Q: What does MACE-MPA-0 (machine-learned potential) give for Ni [Fm-3m]?
A: The bulk modulus is 216 GPa.
Experiment gives it a bulk modulus of 172.2 GPa (single crystal, 303 K, rectangular parallelepiped resonance).